Simulation summary

Compound & Space group & Case & Theory & Remark & Result & measured \\
\hline
monoclinic Ga₄Ge₄TeS₃ & Pm & - & LDA & - & energy of formation -0.39 eV/atom & - \\
monoclinic MgZn₃Se₂Te₂ & Pm & - & PBEsol & - & volume 26.1 Å³/atom & - \\
tetragonal Y₂LuAlO & P4/mmm & at 15 GPa & PBEsol & - & lowest optical phonon at the zone centre (negative if imaginary) 135.1 cm⁻¹ & - \\
InAlAsSb & P3m1 & - & r²SCAN+SOC & - & calculated smallest direct gap 0.177 eV & - \\
rhombohedral K₂LiAs & R3m & - & r²SCAN & - & mean electron mass 0.18 m_e & - \\
monoclinic Cs₂KRbAu₂P₂ & Pm & at 8 GPa & HSE06 & - & calculated band gap 1.13 eV & - \\
trigonal CuAl₅ & P-3m1 & - & LDA & - & volume 14.8 Å³/atom & - \\
monoclinic LaAuAl & C2/m & - & AM05 & doubtful: it includes the strain energy of another functional's geometry & energy of formation -0.60 eV/atom & - \\
rhombohedral strontium zinc oxide & R-3m & (0001)-plane biaxial strain: -2.4% & HSE06 & - & calculated smallest direct gap 4.444 eV; energy relative to the unstrained cell 7.181 meV/atom; mean in-plane stress, positive in tension -2.445 GPa & SrZnO2 (Pnma): band gap = 3.95 eV (nanostructure, optical absorption edge) \\
orthorhombic Ba₂Sr₂O₃ & Cmm2 & - & LAK & - & calculated band gap 0.62 eV & - \\
Cs5H3F2 & C2/m & +2.4% biaxial strain in the (001) plane & PBEsol & - & volume 29.5 Å³/atom & - \\
tetragonal Ti₂Ta₂N₃ & I4/mmm & - & r²SCAN+SOC & - & energy of formation -1.46 eV/atom & - \\
monoclinic YTiN₂ & C2/m & - & HSE06 & - & calculated band gap 0.00 eV & - \\
tetragonal MgAg₂SiSe₄ & I-42m & uniaxial strain ∥ [001]: +3%, transverse dimensions constant & PET-MAD-S 1.6 (machine-learned potential) & - & energy relative to the unstrained cell 4.926 meV/atom; uniaxial stress, positive in tension 2.050 GPa & - \\
trigonal V₂TiSiC₄ & P3m1 & - & r²SCAN & - & energy of formation -0.13 eV/atom & - \\
WMoIrCo & Pmmm & on the lattice of WMoIrPt & HSE06 & - & calculated band gap 0.00 eV & - \\
triclinic Sc₂AsPSe₆Te₂ & P1 & - & PBEsol & - & transverse speed of sound in a polycrystal 1.703 km/s; elastic Debye temperature 186.7 K & - \\
Al2SSe2 & Cm & - & r²SCAN & - & lowest optical phonon at the zone centre (negative if imaginary) 61.39 cm⁻¹; mean lattice thermal conductivity at 300 K 12.21 W/(m K); mean lattice thermal conductivity at 300 K with a single isotope of each element 12.94 W/(m K) & - \\
ZnO & F-43m & - & AFQMC & - & bulk modulus 154 GPa & ZnO (wurtzite, P63mc): bulk modulus = 139.4 GPa \\
tetragonal Cs₃O₄F & I4/mmm & - & PBEsol & - & volume 23.4 Å³/atom & - \\
HfTiN2O & I4mm & -0.8% biaxial strain in the (110) plane & r²SCAN & - & strain normal to the (110) plane 0.428 % & - \\
trigonal Y₂Tl₂SSe₃ & P3m1 & - & PBEsol & - & energy of formation -1.41 eV/atom & - \\
Hf2TiS4Se2 & P3m1 & - & rVV10 & - & volume 22.8 Å³/atom & - \\
A15 Ta₃Sn & - & (001)-plane biaxial strain: -3.6% & optB88-vdW & - & density of states within about 0.2 eV of the Fermi level 1.001 states/eV per atom; energy relative to the unstrained cell 52.17 meV/atom; mean in-plane stress, positive in tension -13.85 GPa & - \\
cubic Na₂InPb & F-43m & using the Na₂CdPb cell parameters & PBEsol & - & mean distance to the nearest neighbour 3.183 Å; mean distance from the In site to its 8 nearest neighbours 3.183 Å & - \\
trigonal KRhS₂ & P-3m1 & - & PBEsol & - & mean electron mass 0.43 m_e & - \\
AlInSSe2 & Cc & - & HSE06 & - & calculated band gap 2.56 eV & - \\
SrAg2AlGe & C2 & - & r²SCAN & - & volume 21.7 Å³/atom & - \\
cubic PtCoSi & F-43m & - & PBEsol & - & elastic Debye temperature 367.3 K & - \\
monoclinic ordered Al₀.₅Ga₀.₅Se & Cm & - & PET-OMat-S+D3(BJ) (machine-learned potential) & - & volume 24.7 Å³/atom & - \\
orthorhombic MnPt₅ & Cmmm & - & rev-vdW-DF2 & - & calculated band gap 0.00 eV & - \\
tetragonal Pb₂CaAsBr₂Cl & P4/mmm & using the Pb₂CaSbBr₂Cl cell parameters & LDA & without LO-TO splitting & top optical phonon 146 cm-1 & - \\